Calculated properties

Q: What does r²SCAN give for a substitutional Rb impurity at the Sr site in tetragonal strontium hafnate (substitution level 1/8) (remark: doubtful)?
A: The M_tot per cell is 0.434 Bohr magnetons and the max. atomic spin moment m_s is 0.031 Bohr magnetons.

Task: estimate the r²SCAN+D3(BJ) result for WMo4S5Se5 [Cm].
Answer: hole effective mass (harmonic mean over directions) 0.805 m_e

Q: What does rev-vdW-DF2 give for WPd12(001) [Im-3] (11.0 Å thick layer)?
A: The DOS near E_F (about ±0.2 eV) is 1.141 states/eV per atom.

Q: What does PET-OMAD-S+D3(BJ) (machine-learned potential) give for In2GaP2As [Cm]?
A: The mean atomic volume is 23.7 Å^3/atom.

Q: What does HSE06 give for LaLu2NbO7 [Cmcm]?
A: The crystallographic density D_x is 7.867 g/cc, the average nearest-neighbor distance is 2.078 Å, the lattice parameter a is 10.51 Å, the b-axis lattice constant is 7.399 Å, the cell length c is 7.529 Å and the mean separation ⟨d⟩ between lanthanum and its 4 closest neighbors is 2.416 Å.

Q: What does r²SCAN give for TaCo3(100) [I4/mmm] (7.2 Å thick layer)?
A: The DOS near E_F (about ±0.2 eV) is 0.671 states/eV per atom, the degree of spin polarisation around E_F is -40.55 % and the max. atomic spin moment m_s is 1.893 Bohr magnetons.

Task: estimate the HSE06 result for Ba2AgIn2(010) [C2/m] (5.2 Å thick layer).
Answer: DOS near E_F (about ±0.2 eV) 0.662 states/eV per atom

Q: What does MACE-MPA-0 (machine-learned potential) give for a substitutional Zn impurity at the Ni site in MnRh4NiGa2 [P4/mmm] (substitution level 1/4)?
A: The substitution energy E_sub is -1.07 eV.

Task: estimate the r²SCAN+SOC result for a neutral Pd-on-Mo antisite defect in Hf2MoPd [Fm-3m] (relative to the pure elements, supercell of 32 atoms) (remark: doubtful: it includes the strain energy of another functional's geometry).
Answer: defect formation energy -0.91 eV

Task: estimate the PBEsol result for In3Ag5 [Amm2].
Answer: mean atomic volume 18.6 Å^3/atom

Q: What does SOGGA give for Sc substituting for Ga in D03 Fe3Ga [Fm-3m] (12.5% Sc)?
A: The DOS near E_F (about ±0.4 eV) is 0.948 states/eV per atom, the degree of spin polarisation around E_F is -27.84 %, the M_tot per cell is 47.31 Bohr magnetons and the max. atomic spin moment m_s is 2.359 Bohr magnetons.

Q: What does HSE06 give for the (110) surface of Mg2C [Fm-3m] (7.7 Å film)?
A: The E_vac − E_VBM is 4.21 eV.

Q: What does PBEsol give for a substitutional Tl impurity at the Cd site in a sheet of CdBr2 (cadmium(II) bromide) (substitution level 1/12)?
A: The substitution energy E_sub is 1.32 eV.

Task: estimate the MACE-MPA-0 (machine-learned potential) result for ScRhPtIn [I-4m2] (remark: without LO-TO splitting).
Answer: ω_max(Γ) 223 cm^-1

Task: estimate the r²SCAN+rVV10 result for a substitutional Ge impurity at the Sn site in ZnSnO3 (zinc metastannate) [R32] (with 25% germanium).
Answer: computed max. energy gap near E_F 1.942 eV and computed ε(lowest unoccupied) − ε(highest occupied) 1.942 eV
Experiment gives undoped ZnSnO3 (R-3) an optical gap of 3.7 eV (at an unstated temperature, by optical absorption).

Task: estimate the r²SCAN+rVV10 result for a substitutional N impurity at the O site (5-fold site) in SrTiO3 (STO) [Imma] (with 16.7% nitrogen).
Answer: M_tot per cell 1 Bohr magnetons and max. atomic spin moment m_s 0.561 Bohr magnetons

Q: What does r²SCAN+rVV10 give for ZrNi2Sn(10-10) [P63/mmc] (7.3 Å thick layer)?
A: The work function Φ is 3.95 eV.

Task: estimate the HSE03 result for SrCa2Te3(010) [Immm] (12.8 Å thick layer).
Answer: E_vac − E_VBM 4.96 eV

Task: estimate the r²SCAN result for the neutral O vacancy (site 3 of 3) in La6CO5 [C2/m] (36-atom supercell).
Answer: average outward relaxation of the first-neighbor shell around the defect 0.063 Å and maximum change in position of a host atom 0.073 Å

Q: What does HSE06 give for a substitutional As impurity at the Ge site in In2GeTe [I-42d] (substitution level 1/8)?
A: The computed max. energy gap near E_F is 0.233 eV and the computed ε(lowest unoccupied) − ε(highest occupied) is 0.000 eV.

Task: estimate the LDA result for AgCuS (silver copper sulfide) [Pnma].
Answer: computed electronic band gap 0.51 eV
As measured, AgCuS (room-temperature orthorhombic (beta), Cmc21) has a band gap of 0.9 eV (optical diffuse reflectance).

Q: What does r²SCAN give for a neutral Fr-on-Rb antisite in FrRb2Ag3Sb2 [R-3m] (32-atom cell)?
A: The average outward relaxation of the first-neighbor shell around the defect is 0.046 Å and the maximum change in position of a host atom is 0.120 Å.

Q: What does HSE06 give for YbPb(110) [P4/mmm] (10.0 Å thick layer)?
A: The computed electronic band gap is 0.00 eV.

Task: estimate the LDA result for MgPd2(001) [Pnma] (12.2 Å thick layer) (remark: doubtful).
Answer: work function Φ 4.20 eV

Task: estimate the r²SCAN result for TaWMoSi6(110) [I4mm] (4.5 Å thick layer).
Answer: DOS near E_F (about ±0.2 eV) 0.620 states/eV per atom

Task: estimate the HSE06 result for Zr6GeSb2(10-10) [P-62m] (13.0 Å thick layer).
Answer: DOS near E_F (about ±0.2 eV) 0.582 states/eV per atom

Task: estimate the MS1 result for Mg2Pb2Se3Te(010) [P1] (4.2 Å thick layer) (remark: doubtful: it includes the strain energy of another functional's geometry).
Answer: surface formation energy 0.19 J/m²

Q: What does r²SCAN give for a (10-10)-cut slab of Hf2AlB6 (~9 Å slab cut parallel to the {11-20} planes of the hexagonal parent structure)?
A: The work function Φ is 4.29 eV.

Q: What does rVV10 give for a substitutional Ga impurity at the Zn site in ordered Cd0.5Zn0.5I2 [P-4m2] (substitution level 1/4) (remark: doubtful)?
A: The M_tot per cell is 0.101 Bohr magnetons and the max. atomic spin moment m_s is 0.025 Bohr magnetons.

Task: estimate the PBEsol result for a substitutional W impurity at the vanadium site in VCo3 [Pm-3m] (substitution level 1/8).
Answer: DOS near E_F (about ±0.4 eV) 0.971 states/eV per atom

Task: estimate the r²SCAN result for FePdNi3(100) [P-1] (8.2 Å thick layer).
Answer: net magnetization 1.18 μB per atom

Task: estimate the TM result for YInV2O8 [I-4m2] (remark: doubtful: it includes the strain energy of another functional's geometry).
Answer: formation energy from the elements -2.56 eV per atom